Compound & Space group & Case & Functional & Remark & Result & measured \\
\hline
tetragonal HfNbMo$_2$ & P4/mmm, #123 & - & HSE06 hybrid DFT & - & min. optical phonon freq. at Γ (imag. as negative) 93.92 cm-1 & - \\
tetragonal IrCuGa$_4$ & I422, #97 & - & DFT (PBEsol) & - & bulk resistivity at room temperature 29.4 μΩ cm & - \\
Cd4Se3Te & R3m & - & PET-OMat-S (machine-learned potential) & - & E$_{form}$ -0.57 eV/atom & - \\
monoclinic Na$_4$Ni$_3$Pd$_3$ & Cm, #8 & - & HISS & doubtful: the cell isn't fully relaxed & DOS near E$_F$ (about ±0.4 eV) 0.208 states/eV per atom; spin polarisation in the vicinity of the Fermi level -4.77 %; max. atomic spin moment m$_s$ 1.019 μB; ΔH$_{mix}$ relative to Na$_2$Pd$_3$ (Immm) and Na$_2$Ni$_3$ (Immm) -146.3 meV/atom & - \\
trigonal W$_3$MoS$_3$Se$_5$ & P3m1, #156 & pressurized to 4.5 GPa & r²SCAN+D3(BJ) & without LO-TO splitting & highest-frequency Γ mode without LO–TO splitting 434 cm-1 & - \\
tetragonal CaTiPt$_2$Sn & I-4m2, #119 & - & DFT (PBEsol) & - & bulk modulus K 119 GPa & - \\
orthorhombic Y$_2$InGe & Amm2, #38 & - & DFT (PBEsol) & - & E$_{form}$ -0.74 eV/atom & - \\
2H-YCuO2 & P63/mmc & -1.6% uniaxial strain along [0001] & r2SCAN meta-GGA & - & a-axis lattice constant 3.554 angstrom; lattice parameter c 11.15 angstrom; D$_{calc}$ 5.024 g cm⁻³; ⟨d$_{NN}$⟩ 1.915 angstrom; distance from copper to the closest atom in its first coordination shell 1.794 angstrom; maximum first-shell Cu–neighbour separation r$_{max}$ 1.794 angstrom & unstrained YCuO2 (P63/mmc): a = 3.522, c = 11.42 Å (powder) \\
RbSc2Cl7 & Cmmm & -1.5% biaxial strain in the (001) plane & DD-PBE0 & - & calculated direct band gap 4.978 eV & - \\
hexagonal SrCd$_2$Ag$_3$ & P6/mmm, #191 & - & r2SCAN meta-GGA & - & D$_{calc}$ 7.705 g cm⁻³; ⟨d$_{NN}$⟩ 2.949 angstrom; a-axis lattice constant 5.852 angstrom; lattice parameter c 4.622 angstrom; avg. NN distance at the Cd site (6 neighbors) 2.863 angstrom & - \\
wurtzite BeS & - & under biaxial strain of +1.5% in the (11-20) plane & HSE06+BSE & - & refractive index n at 589 nm with electron-hole interaction 2.485 & - \\
ε-Ag$_3$Sn & - & - & DFT (PBEsol) & - & min. optical phonon freq. at Γ (imag. as negative) 65.78 cm-1 & - \\
orthorhombic NbZrTa$_2$N$_4$ & Pmm2, #25 & using the HfZrTa$_2$N$_4$ cell parameters & r2SCAN meta-GGA & - & DOS near E$_F$ (about ±0.2 eV) 0.324 states/eV per atom & - \\
rutile SnO2 & P42/mnm & +2.4% uniaxial strain along [001] & DFT-LDA & - & mean atomic volume 12.0 Å³/atom & unstrained SnO2 (P42/mnm): volume 11.91 Å³/atom (diffraction) \\
orthorhombic TaNb$_2$As$_5$ & Cmc2$_1$, #36 & - & DFT-LDA & - & DOS near E$_F$ (about ±0.4 eV) 0.508 states/eV per atom & - \\
orthorhombic NaLi$_7$O$_4$ & Imm2, #44 & - & r2SCAN meta-GGA & - & mean atomic volume 10.1 Å³/atom & - \\
rhombohedral TiRuO$_3$ & R-3, #148 & - & DFT (PBEsol) & without LO-TO splitting & highest-frequency Γ mode without LO–TO splitting 613 cm-1 & - \\
Cu2ScAlSe4 & I-42m & - & DFT (PBEsol) & - & mean atomic volume 22.3 Å³/atom & - \\
orthorhombic MgY$_2$In & Immm, #71 & - & AM05 & - & calculated energy gap 0.00 eV & - \\
tetragonal Cu$_2$Co$_2$PtNi & P4/mmm, #123 & - & PBEsol+SOC & - & calculated energy gap 0.00 eV & - \\
Ag8Al & I4/mmm & +3% biaxial strain in the (110) plane & DFT (PBEsol) & - & calculated energy gap 0.00 eV & - \\
trigonal NbW$_2$AlN$_4$ & P3m1, #156 & - & HSE06 hybrid DFT & - & DOS near E$_F$ (about ±0.2 eV) 0.213 states/eV per atom & - \\
cubic IrSb$_2$ & Fm-3m, #225 & - & DFT-LDA & without LO-TO splitting & highest-frequency Γ mode without LO–TO splitting 164 cm-1 & - \\
RbIBr2 & R-3m & - & r2SCAN meta-GGA & - & static relative permittivity 5.4 & - \\